First-principles data

## SrCaPrSbO6 (P-1)
DFT-r2SCAN results
volume: 14.4 Å³/atom

## CuO3Ta (C2/m)
PBE0 results
volume: 14.1 Å³/atom

## Ga3Lu (Pm-3m)
DFT-r2SCAN results
volume: 18.0 Å³/atom
experimental value: volume 18.11 Å³/atom (diffraction)

## LiCaNi2Ge2 (P-3m1)
DFT-r2SCAN results
volume: 16.1 Å³/atom

## Fe2Ni9Sb (P4/mmm)
DFT-r2SCAN results
volume: 11.5 Å³/atom

## CuAuS (Cmme)
HSEsol results
volume: 21.8 Å³/atom

## Ba2H10Mg3 (C2/m)
r²SCAN+rVV10 results
volume: 12.5 Å³/atom

## CeHgPd (P-62m)
DFT-r2SCAN results
volume: 23.2 Å³/atom

## Hg2Te5Tl5 (C2/m)
DFT-r2SCAN results
volume: 35.1 Å³/atom

## AlNaZn (Pnma)
DFT-PBEsol results
volume: 19.8 Å³/atom

## CaV2O5 (Pmmn)
DFT-r2SCAN results
volume: 12.4 Å³/atom

## AgCd2AlS4 (I-4)
DFT-r2SCAN results
volume: 23.2 Å³/atom

## CrCuO6Sb (P42nm)
r²SCANh results
volume: 10.1 Å³/atom

## ZrMn4Al8 (I4/mmm)
DFT-r2SCAN results
volume: 14.9 Å³/atom

## As2CaZn2 (P-3m1)
DFT-r2SCAN results
volume: 20.8 Å³/atom
experimental value: volume 21.03 Å³/atom (diffraction)

## HoMoO6Sr2 (P21/c)
DFT-r2SCAN results
volume: 13.8 Å³/atom